Calculated properties

Calculations on In₃AlN₃Sb [P3m1] with rMS-RPBEl yield a density of states N(E) averaged over approximately EF ± 0.2 eV of 0.119 states/eV per atom.
With DFT-r2SCAN, we obtain for TiMnTe₄ [P3̄m1] a density of states N(E) averaged over approximately EF ± 0.2 eV of 0.489 states/eV per atom, a DOS spin polarization near EF of 52.89 % and a highest spin moment of any atom of 3.621 μ_B.
Calculations on Ca₆Mg₂O [Fm3̄m] with SOGGA yield a density of states N(E) averaged over approximately EF ± 0.2 eV of 0.829 states/eV per atom.
Calculations on Ni₂Al [Cmc2₁] with DFT (LDA) yield a density of states N(E) averaged over approximately EF ± 0.2 eV of 0.714 states/eV per atom.
With DFT-PBEsol, we obtain for La₂Rh [R3̄m] (remark: doubtful: it relaxed to a cell whose proportions differ from the given one's by over 8%) a density of states N(E) averaged over approximately EF ± 0.2 eV of 1.041 states/eV per atom, a mean magnitude of the group velocity on the Fermi surface of 3.807 10⁵ m/s, a Hill-averaged shear modulus GH of 13.21 GPa, an E_VRH of 34.30 GPa, a stiffness matrix element C11 of 64.71 GPa and a stiffness matrix element C12 of 37.98 GPa.
With DFT-r2SCAN, we obtain for Au₂CuAl [P4/mmm] a density of states N(E) averaged over approximately EF ± 0.2 eV of 0.253 states/eV per atom, a mean magnitude of the group velocity on the Fermi surface of 11.55 10⁵ m/s, a polarization-averaged intraband plasma energy of 8.292 eV, a ħω_p,ab of 8.426 eV, a Drude ħω_p (c-axis component) of 8.018 eV and a directionally averaged resistivity–mean free path product of 8.869 10⁻¹⁶ Ω m².
With PBEsol+SOC, we obtain for Ag₃AsSe₄ [P4̄3m] (ε_biax = -2.4% in the (111) plane) a density of states N(E) averaged over approximately EF ± 0.2 eV of 0.418 states/eV per atom.
Calculations on ZnLa₂N₂ [I4/mmm] with optB86b-vdW yield a density of states N(E) averaged over approximately EF ± 0.2 eV of 0.365 states/eV per atom.
Calculations on Nd₂AuZnSi₂ [P6̄m2] (under 2 GPa) with LDA (VWN) yield a density of states N(E) averaged over approximately EF ± 0.2 eV of 4.117 states/eV per atom, a DOS spin polarization near EF of 94.10 % and a highest spin moment of any atom of 3.286 μ_B.
With DFT (LDA), we obtain for FeNi₅ [P6̄m2] a density of states N(E) averaged over approximately EF ± 0.2 eV of 1.525 states/eV per atom, a DOS spin polarization near EF of -59.97 % and a highest spin moment of any atom of 2.005 μ_B.
Calculations on FeB [Pnma] (cell parameters taken from VB) with DFT-HSE06 yield a density of states N(E) averaged over approximately EF ± 0.2 eV of 0.193 states/eV per atom, a DOS spin polarization near EF of -30.65 % and a highest spin moment of any atom of 3.067 μ_B. When unstrained FeB (Pnma) is measured, the ordered moment is 1.1 μB (for Fe, 4 K, magnetisation).
With r2SCAN+rVV10+SOC, we obtain for Zr₃Au₂In [P4/mmm] a density of states N(E) averaged over approximately EF ± 0.2 eV of 0.832 states/eV per atom.
Calculations on VRu [Cmmm] with DFT-PBEsol yield a density of states N(E) averaged over approximately EF ± 0.2 eV of 1.514 states/eV per atom and a mean magnitude of the group velocity on the Fermi surface of 2.742 10⁵ m/s.
Calculations on RhNi₂Zn₃ [P4/mmm] with DFT-PBEsol yield a density of states N(E) averaged over approximately EF ± 0.2 eV of 0.358 states/eV per atom, a Hill-averaged shear modulus GH of 65.37 GPa, an E_VRH of 175.0 GPa, a stiffness matrix element C11 of 210.3 GPa, a stiffness matrix element C12 of 177.1 GPa and a stiffness matrix element C13 of 151.5 GPa.
With optB88-vdW, we obtain for CaAg2Ge2 [I4/mmm] (on the lattice of CaNi2Ge2) a density of states N(E) averaged over approximately EF ± 0.2 eV of 0.236 states/eV per atom.
With DFT-HSE06, we obtain for Y₂Ni₂Al [Immm] a density of states N(E) averaged over approximately EF ± 0.2 eV of 0.471 states/eV per atom.
Calculations on RhCuAl₃ [I4mm] with mBEEF yield a density of states N(E) averaged over approximately EF ± 0.2 eV of 0.330 states/eV per atom.
With rMS-RPBEl, we obtain for Co₂FeAl [Fm3̄m] (-3% equibiaxial strain in (001), other strain components zero) a density of states N(E) averaged over approximately EF ± 0.2 eV of 0.197 states/eV per atom, a mean magnitude of the group velocity on the Fermi surface of 7.664 10⁵ m/s, a DOS spin polarization near EF of 99.20 % and a highest spin moment of any atom of 2.759 μ_B. As measured, CoFe0.5Al0.5 (Pm-3m) has an ordered moment of 2.68 μB (film, 10 nm, for Fe, 300 K, XMCD sum rules).
With HISS+SOC, we obtain for Ti₃MoN₄ [P6̄m2] (cell parameters taken from W₃MoN₄) a density of states N(E) averaged over approximately EF ± 0.2 eV of 0.247 states/eV per atom.
With WC, we obtain for Ti3HfC3N [Amm2] a density of states N(E) averaged over approximately EF ± 0.2 eV of 0.235 states/eV per atom.
With vdW-DF-cx, we obtain for BaCu₂Ga₂ [I4/mmm] a density of states N(E) averaged over approximately EF ± 0.2 eV of 0.608 states/eV per atom.
Calculations on InGa2NSb2 [Cm] with LAK yield a density of states N(E) averaged over approximately EF ± 0.2 eV of 0.135 states/eV per atom.
With DFT-PBEsol, we obtain for SrMn₂P₂ [P3̄m1] a density of states N(E) averaged over approximately EF ± 0.2 eV of 0.683 states/eV per atom, a DOS spin polarization near EF of 14.98 % and a highest spin moment of any atom of 1.734 μ_B.
Calculations on NiCu₃ [Pmmm] with DFT (LDA) yield a density of states N(E) averaged over approximately EF ± 0.2 eV of 0.530 states/eV per atom and a mean magnitude of the group velocity on the Fermi surface of 4.624 10⁵ m/s.